First-principles data

* ScAlGa$_2$N$_4$ (R3m), neutral gallium monovacancy (site 2 of 2), biaxially strained by +0.8% in the (0001) plane, cell of 32 atoms: HSE06 hybrid DFT computed widest DOS gap near the Fermi level E$_F$ 1.478 eV, computed E$_{LUMO}$ − E$_{HOMO}$ 0.000 eV, highest spin magnetic moment among all atomic sites 0.399 μB
* M'-YTaO$_4$ (P2/c): DFT-LDA computed widest DOS gap near the Fermi level E$_F$ 3.888 eV, computed E$_{LUMO}$ − E$_{HOMO}$ 3.888 eV [experiment: optical gap 5.1 eV (at an unstated temperature, from absorption and luminescence, on a powder)]
* V$_2$WTa$_3$C$_6$ (P$\bar{6}$): DFT (PBE) (remark: doubtful: it includes the strain energy of another functional's geometry) alloy formation enthalpy from the P$\bar{6}$ parent compounds VTaC$_2$ and WTaC$_2$ 6.223 meV atom⁻¹
* tetragonal KHF$_2$ (100), t$_{film}$ = 8.4 Å: PBE0@PBE electron affinity (EA) 0.72 eV
* Pt$_6$SeS$_5$Te$_6$ (P31m): r²SCAN+D3(BJ) average volume per atom 21.2 A^3/atom
* ordered Hf$_{0.5}$Zr$_{0.5}$Si (010) (Pmc2$_1$), t$_{film}$ = 10.5 Å: DFT (PBE) N(E) within ~0.2 eV of E$_F$ 0.622 states/eV per atom
* monoclinic CaC$_2$-II, nitrogen at the carbon position, doped with 25% nitrogen: r2SCAN meta-GGA lattice constant a 6.559 Å, cell length b 4.100 Å, unit-cell edge length c 7.103 Å, mean distance between the dopant and the closest atom 1.218 Å, change in cell volume per atom -6.023 %
* IrPt (010) (Pmmn), t$_{film}$ = 11.6 Å: DFT (PBE) work function Φ 5.58 eV
* ordered Ge$_{0.5}$Si$_{0.5}$O$_2$ (P2$_1$): PW91 (remark: doubtful: it includes the strain energy of another functional's geometry) formation enthalpy -2.17 eV atom⁻¹
* GeSi$_2$N$_4$ (Pm), aluminum at the germanium position (site 1 of 2), 1 in every 4 substituted: DFT (PBE) (remark: doubtful: the moment doesn't fit the electron count, so bands are partly filled on this k-mesh) computed widest DOS gap near the Fermi level E$_F$ 3.861 eV, computed E$_{LUMO}$ − E$_{HOMO}$ 0.000 eV
* IrPt$_7$ (Cmmm), neutral platinum monovacancy (site 2 of 3), 32-atom host supercell: r2SCAN meta-GGA N(E) within ~0.4 eV of E$_F$ 1.365 states/eV per atom
* CoNiB$_2$ (010) (Amm2), t$_{film}$ = 8.8 Å: DFT-LDA (remark: doubtful: it includes the strain energy of another functional's geometry) surface energy γ 3.32 J m⁻²
* ordered LaIn$_{4.5}$Ga$_{1.5}$ (Cm): revPBE (remark: doubtful) N(E) within ~0.4 eV of E$_F$ 0.234 states/eV per atom
* MgO: revPBE+D3(BJ) average volume per atom 9.2 A^3/atom [experiment: volume 9.35 Å³/atom (300 K, diffraction)]
* Mn (111) (Fm$\bar{3}$m), t$_{film}$ = 14.0 Å: DFT-LDA (remark: doubtful: it includes the strain energy of another functional's geometry) surface energy γ 3.02 J m⁻²
* ordered Ta$_{0.5}$Nb$_{0.5}$Ru (110) (P4/mmm), t$_{film}$ = 4.3 Å: DFT (PBE) work function Φ 4.34 eV
* ordered Sc$_{0.5}$In$_{0.5}$N (Pmmn): DFT-LDA average electronic part of the relative permittivity 9.115, static refractive index n(0) averaged over directions 3.019
* Ga$_2$NP (11$\bar{2}$0) (P3m1), t$_{film}$ = 3.6 Å: optB88-vdW electron affinity (EA) 3.40 eV
* NaSbTe$_2$ (11$\bar{2}$0) (P3m1), t$_{film}$ = 13.0 Å: HSE06@PBE (remark: doubtful: the cells may differ in a second way, such as a distortion that only some of them made, so their differences needn't come from the stated change) computed bandgap energy 1.10 eV [experiment: bulk NaSbTe2 (alloy, Fm-3m): band gap 0.47 eV]
* MgGeN$_2$ (11$\bar{2}$0) (P3m1), t$_{film}$ = 8.0 Å: PET-MAD-S 1.6 (machine-learned potential) surface energy γ 1.29 J m⁻²
* TaNbW$_2$As$_8$ (Cm): DFT (PBEsol) average volume per atom 17.2 A^3/atom
* Fe$_2$Co$_2$Ni (C2/m): PET-OMat-S (machine-learned potential) lowest optical phonon frequency at Γ (imaginary shown as negative) 106.8 cm⁻¹
* gray As (R$\bar{3}$m), free-standing 2D crystal, 1L nanosheet: PBEsol+D3(BJ) valence band maximum below the vacuum level 5.21 eV
* BaCaPt$_3$O$_8$ (R3m): SevenNet-0 (machine-learned potential) transverse acoustic velocity v$_T$ in polycrystalline form 2.141 km s⁻¹, Debye temperature from elastic wave velocities 292.8 K
* Mg$_3$Cd$_3$Te$_5$Se (Cm): PET-OMat-S (machine-learned potential) compression modulus 36 GPa
* InBPAs (P3m1), (11-20) surface, 7.4 Å film: r2SCAN meta-GGA computed minimum direct band gap 1.311 eV
* Nb$_2$CN (P3m1): vdW-DF-C09 (remark: doubtful) average Fermi velocity 3.253 10⁵ m/s
* hexagonal close-packed Pd, neutral hydrogen in an interstitial position, 36-atom host supercell: AM05 (remark: doubtful) N(E) within ~0.4 eV of E$_F$ 1.609 states/eV per atom
* BiSbSTe$_2$ (Pm): PET-OMat-S (machine-learned potential) average volume per atom 34.2 A^3/atom
* CuAl$_3$ (010) (C2/m), t$_{film}$ = 6.9 Å: DFT (PBEsol) avg. NN distance r$_{NN}$ 2.616 Å, distance between the top and bottom atomic planes of the slab 5.650 Å, minimum nearest-neighbour distance 2.497 Å
* beta-SnTe, neutral tellurium monovacancy, tellurium-rich, 32 atoms/cell: DFT-LDA formation enthalpy 2.05 eV
* Ga$_2$Al$_2$GeO$_8$ (C2/m), neutral oxygen self-interstitial, 39-site supercell, all Δμ = 0 relative to the elemental phases: WC (remark: doubtful: it includes the strain energy of another functional's geometry) formation enthalpy 2.46 eV